Calculated properties

Formula	Space group	System	Functional	Remark	Result	measured
TiNb2Cu12	I4/m, No. 87	-	r2SCAN+rVV10	doubtful: it includes the strain energy of another functional's geometry	formation energy 0.05 eV/atom	-
Zr3RhCu2Al3	P31m	neutral B interstitial, 27-atom cell	AM05	-	density of states within about 0.4 eV of the Fermi level 0.664 states/eV per atom	-
ordered Sr0.75Ca0.25Al2	Cm, No. 8	La substitutional on Sr (LaSr) (next to 12 Al, 1 Ca and 3 Sr), substitution level 1/9	PBEsol	-	density of states within about 0.4 eV of the Fermi level 0.511 states/eV per atom	-
Zr6FeBi2	P31m, No. 157	-	r2SCAN	doubtful: a reported test of magnetic order or of stability may not show what is said of it	lattice constant a 7.921 Å; lattice constant c 3.656 Å	-
Ba2Ag6As5	I4/mmm, No. 139	-	PBEsol	-	density of states within about 0.4 eV of the Fermi level 0.261 states/eV per atom	-
HfNbO4	P-421m, No. 113	neutral Hf monovacancy (VHf), relative to the pure elements, supercell of 24 atoms	r2SCAN+D3(BJ)	doubtful: it includes the strain energy of another functional's geometry	formation energy 3.41 eV	-
HgSbP	P3m1, No. 156	Bi substitutional on Sb (BiSb), substitution level 1/9	PBEsol	-	substitution energy 0.09 eV	-
Ti6In2N	P-3m1, No. 164	neutral O in an interstitial position (O_{i}), relative to the pure elements, supercell of 27 atoms	PBEsol	-	formation energy -3.65 eV	-
Ca2ZrSnP3N	Pm	-	r2SCAN	-	volume 20.4 Å³/atom	-
Ca3AlO	Pm-3m	Na substituting for Ca, 1 in 24	MACE-MPA-0 (machine-learned potential)	-	substitution energy 1.02 eV	-
ZrSe2	P-6m2, No. 187	2D sheet, 3-layer	LDA	doubtful	work function 5.94 eV	ZrSe2 (P-3m1): work function 5.22 eV (single crystal, (001) face, photoemission)
Ti2N2O	Cmc21, No. 36	(010) surface plane, d_slab = 9.0 Å	PBEsol	-	theoretical smallest direct gap 2.150 eV	-
ordered ZnSnP0.5Sb1.5	C2, No. 5	Ga substitutional on Sn (GaSn), substitution level 1/8	LDA	-	theoretical gap between filled and empty levels 0.000 eV	-
Fe2S3N	Pm	-	PBEsol	-	density 5.309 g/cm³; mean distance to the nearest neighbour 1.988 Å; lattice constant a 4.243 Å; lattice constant b 3.161 Å; lattice constant c 5.175 Å; β of the conventional cell 90.43 °	-
fergusonite LaNbO4	C2/c, No. 15	Hf substitutional on Nb (HfNb), substitution level 1/4	r2SCAN	doubtful	substitution energy 1.00 eV	-
ScFeAl2	P4/mmm	(110) surface, 8.3 Å film	r2SCAN+rVV10	-	density of states within about 0.2 eV of the Fermi level 0.649 states/eV per atom; spin polarisation near the Fermi level -8.86 %; largest spin moment on one atom 2.534 μB	-
NbNiSn	P63/mmc, No. 194	-	SOGGA11	-	density of states within about 0.4 eV of the Fermi level 0.984 states/eV per atom	-
Co4Ni	C2/m	(001) surface, 10.5 Å film	PBEsol	-	net magnetic moment 1.48 μB/atom	-
TiAgAl2	P4/mmm	neutral Ti-on-Al antisite, 32-atom cell	PBEsol	-	density of states within about 0.4 eV of the Fermi level 0.574 states/eV per atom	-
La2Zn3Ga4Sn	C222, No. 21	-	r2SCAN	-	lattice constant a 6.207 Å; lattice constant b 6.216 Å; lattice constant c 10.68 Å	-
Lu2PbCl2	R-3m, No. 166	-	r2SCAN+rVV10	-	formation energy -1.55 eV/atom	-
Mg2Zn4S5Se	Cm, No. 8	Ga substitutional on Zn (GaZn) (site 2 of 4), substitution level 1/12	M06-SX	-	theoretical widest gap near the Fermi level 2.286 eV; largest spin moment on one atom 0.229 μB	-
PtAg2	P-3m1, No. 164	(10-11) surface plane, d_slab = 9.2 Å	PBEsol	-	surface energy 1.64 J/m2	-
MgBe2Se3	Cc	-	PBEsol	-	shear modulus (Hill average) 32.61 GPa; Young's modulus (Hill average) 84.03 GPa; Poisson's ratio (Hill average) 0.288	-